{"compound": "Cu3TaTeSe3", "space_group": "R3m", "method": "r2SCAN+rVV10", "ΔE_f [eV per atom]": -0.50}
{"compound": "Mo₂TcAlSi₅", "space_group": "#107", "method": "DFT-r2SCAN", "ΔE_f [eV per atom]": -0.53}
{"compound": "LuRhO₃", "space_group": "#62", "lab value": "formation enthalpy = -1180 kJ/mol (at 298 K, by a solid-electrolyte electrochemical cell)", "method": "DFT-r2SCAN", "ΔE_f [eV per atom]": -2.41}
{"compound": "fluorite-type LaH₂", "lab value": "formation enthalpy = -49.6 kcal/mol (from dissociation pressures)", "method": "r2SCAN+rVV10", "ΔE_f [eV per atom]": -0.75}
{"compound": "Hg4B6O13", "space_group": "I-43m", "method": "DFT-r2SCAN", "ΔE_f [eV per atom]": -1.77}
{"compound": "ordered NBr₀.₅Cl₀.₅", "space_group": "#51", "method": "r2SCAN+D4", "ΔE_f [eV per atom]": -0.06}
{"compound": "TlAgCdSe2", "space_group": "P3m1", "method": "r2SCAN+rVV10", "ΔE_f [eV per atom]": -0.44}
{"compound": "KNa₂TaS₄", "space_group": "#114", "method": "r2SCAN+rVV10", "ΔE_f [eV per atom]": -1.39}
{"compound": "MgZn2As2", "space_group": "P-3m1", "method": "r2SCAN+rVV10", "ΔE_f [eV per atom]": -0.43}
{"compound": "MgAg₃", "space_group": "#194", "method": "DFT-r2SCAN", "ΔE_f [eV per atom]": -0.13}
{"compound": "TiTc₃", "space_group": "#166", "method": "DFT-r2SCAN", "ΔE_f [eV per atom]": -0.25}
{"compound": "PtTeSe", "space_group": "#156", "method": "rev-vdW-DF2", "ΔE_f [eV per atom]": -0.37}
{"compound": "CsTa3Te3", "space_group": "Cmcm", "method": "r2SCAN+rVV10", "ΔE_f [eV per atom]": -0.51}
{"compound": "LaHoO₂Te", "space_group": "#129", "method": "DFT-r2SCAN", "ΔE_f [eV per atom]": -3.28}
{"compound": "Y₂BiIn₃O₉", "space_group": "#185", "method": "DFT-r2SCAN", "ΔE_f [eV per atom]": -2.41}
{"compound": "Zr3Sb", "space_group": "I-4", "method": "DFT-r2SCAN", "ΔE_f [eV per atom]": -0.58}
{"compound": "BaPb3F12", "space_group": "Cm", "method": "r2SCAN+rVV10", "ΔE_f [eV per atom]": -2.67}
{"compound": "Ca₂Al₅Si", "space_group": "#123", "method": "DFT-PBEsol", "ΔE_f [eV per atom]": -0.16}
{"compound": "Dy2MgO2Cl4", "space_group": "P-3m1", "method": "r2SCAN+rVV10", "ΔE_f [eV per atom]": -3.10}
{"compound": "Mg(SeCN)₂", "space_group": "#12", "method": "r2SCAN+rVV10", "ΔE_f [eV per atom]": -0.17}
{"compound": "Rb2C6H", "space_group": "R-3m", "method": "r2SCAN+rVV10", "ΔE_f [eV per atom]": -0.10}
{"compound": "SeCl₂", "space_group": "#5", "method": "r2SCAN+rVV10", "ΔE_f [eV per atom]": -0.31}
{"compound": "CsSbO₂", "space_group": "#81", "method": "DFT-r2SCAN", "ΔE_f [eV per atom]": -1.60}
{"compound": "Na₂Hg₃PbBi₄", "space_group": "#123", "method": "r2SCAN+rVV10", "ΔE_f [eV per atom]": -0.05}
{"compound": "CaAg2Tl", "space_group": "Fm-3m", "method": "DFT-r2SCAN", "ΔE_f [eV per atom]": -0.21}
{"compound": "PmTaO₄", "space_group": "#14", "method": "DFT-r2SCAN", "ΔE_f [eV per atom]": -3.50}
{"compound": "LaGaO₃", "space_group": "#127", "method": "DFT-r2SCAN", "ΔE_f [eV per atom]": -2.94}
{"compound": "KGaSbH", "space_group": "Pmn21", "method": "DFT-HSE06", "ΔE_f [eV per atom]": -0.38}
{"compound": "NaSnCl₃", "space_group": "#33", "method": "r2SCAN+rVV10", "ΔE_f [eV per atom]": -1.59}
{"compound": "AgAlGeSe₄", "space_group": "#82", "method": "r2SCAN+rVV10", "ΔE_f [eV per atom]": -0.50}
{"compound": "MgAu₂", "space_group": "#63", "method": "DFT-r2SCAN", "ΔE_f [eV per atom]": -0.47}
{"compound": "Ba₃Ni₄P₄H₂", "space_group": "#139", "method": "DFT-r2SCAN", "ΔE_f [eV per atom]": -0.81}